Calculated properties

Crystal	Symmetry	Case	Method	Remark	Result	experiment
Zr2MgAs3Cl	P4/mmm, tetragonal	-	MACE-MPA-0 (machine-learned potential)	-	lowest optical phonon frequency at Γ (imaginary shown as negative) 17.61 1/cm	-
delta-TiH2	-	at 1.5 GPa	rev-vdW-DF2	-	DOS near E_F (about ±0.2 eV) 0.575 states/eV per atom; average v_F 1.923 10⁵ m/s	-
PdAgNaH4	P42/mmc, tetragonal	-	PBE	doubtful	average high-frequency dielectric constant 5.523	-
AlNbO4	Pnc2	-1.5% biaxial strain in the (100) plane	PBEsol	-	distance from aluminum to the furthest atom in its first coordination sphere 1.980 Å; lattice strain Δd/d_0 of the (100) planes 1.007 %	-
Sn3CdO4	P4mm, tetragonal	-	r2SCAN+D3(BJ)	-	average electron effective mass 0.93 m_0	-
Ga4AlP2Bi3	R3m	-	LDA	-	DOS near E_F (about ±0.2 eV) 0.139 states/eV per atom	-
Ir2CoRuSi8	P2/m, monoclinic	+1.5% uniaxial strain along [010]	vdW-DF-cx	-	DOS near E_F (about ±0.4 eV) 0.442 states/eV per atom	-
Zn4CdO5	Imm2, orthorhombic	-	PBEsol	doubtful: the gap is so narrow that the bands may be inverted	hole effective mass (harmonic mean over directions) 0.185 m_0	-
ZnMgO2	Cm, monoclinic	-	PBEsol	-	volume 11.9 Å^3/atom	-
PdZrTe2S2	P2/m, monoclinic	-	PBEsol	-	volume 22.1 Å^3/atom	-
Zn2HfGeO6	R3	-	PBEsol	-	calculated density 7.573 g cm⁻³; nearest-neighbor distance averaged over all atoms 1.936 Å; a 5.138 Å	-
HfSiO4	Pmma, orthorhombic	-	PBEsol	-	calculated min. direct gap 4.340 eV	-
AlIn3NSb3	Pmm2, orthorhombic	-	PBE	-	DOS near E_F (about ±0.2 eV) 0.211 states/eV per atom	-
CoTlKO2	C2/c, monoclinic	-	PBE+U	-	a 7.727 Å; b 14.86 Å; unit-cell parameter c 5.430 Å; interaxial angle β in the conventional cell 124.1 degrees	-
BaGd	Pm-3m	-2% biaxial strain in the (001) plane	PBE	doubtful	DOS near E_F (about ±0.2 eV) 2.347 states/eV per atom; spin polarization ratio near the Fermi energy -38.03 %	-
w-AlN	-	+1.2% uniaxial strain along [0001]	GW (G0W0@PBE)	-	calculated energy gap 5.65 eV	unstrained AlN (wurtzite, P63mc): band gap 6.2 eV (298 K)
chalcopyrite AgInSe2	I-42d	-	LDA	-	volume 26.7 Å^3/atom	volume 27.27 Å³/atom (diffraction)
Ga2SeS	-	sheet	PBE+D3(BJ)	-	average electron effective mass 0.19 m_0	-
SnSrO2	Cmc21, orthorhombic	-	r2SCAN+rVV10	-	average electron effective mass 0.36 m_0	-
BaH2	Fm-3m, cubic	-	PBE	-	formation energy per atom -0.48 eV atom⁻¹	BaH2 (orthorhombic, Pnma): formation enthalpy -41 kcal/mol, or -0.593 eV/atom
PtMoS4	P2/m, monoclinic	-	r2SCAN	-	DOS near E_F (about ±0.2 eV) 0.527 states/eV per atom	-
zinc-blende ZnO	-	-	rigid-ion Morse (force field)	-	bulk modulus B_0 152 GPa	ZnO (wurtzite, P63mc): bulk modulus 139.4 GPa
CsCl-type MnHg	Pm-3m, cubic	-	PET-OMat-S (machine-learned potential)	-	volume 18.5 Å^3/atom	volume 18.38 Å³/atom (diffraction)
Co2NiAl	P-6m2	-	MACE-MPA-0 (machine-learned potential)	-	G_H 79.82 GPa; Young's modulus E in the Hill approximation 207.8 GPa; elastic constant C11 270.4 GPa; elastic constant C12 126.9 GPa; elastic constant C13 106.2 GPa; elastic constant C33 357.8 GPa	-
WTe2	-	sheet	MACE-MPA-0+D3(BJ) (machine-learned potential)	-	mean in-plane stiffness (2D Young's modulus) 102.4 N/m	-
CdKSb	P4/nmm, tetragonal	-3% biaxial strain in the (001) plane	r2SCAN	-	volume 31.0 Å^3/atom	-
Zn2Mg2SeTe3	Pmm2, orthorhombic	+1.8% shear strain between [001] and [010]	PBE0@PBE	-	calculated energy gap 2.73 eV	-
Ga5InP6	Cm, monoclinic	-	r2SCAN	-	hole effective mass (harmonic mean over directions) 0.222 m_0	-
ZrSi2O6	C222, orthorhombic	-	PBE0	-	calculated min. direct gap 7.798 eV	-
As2Te3	-	2D form, +1.2% biaxial strain in its plane	PET-OMAD-S (machine-learned potential)	-	strain energy 1.294 meV/atom; average in-plane stress σ_2D (+ tensile, − compressive) 0.430 N/m	-
AlGa2P2As	P3m1, trigonal	-2% uniaxial strain along [1-100]	GW (G0W0@PBE)	-	calculated energy gap 1.79 eV	-
Ti2ZrGeO8	P2, monoclinic	+3% uniaxial strain along [010]	GLLB-SC	doubtful	hole effective mass (harmonic mean over directions) 3.759 m_0	-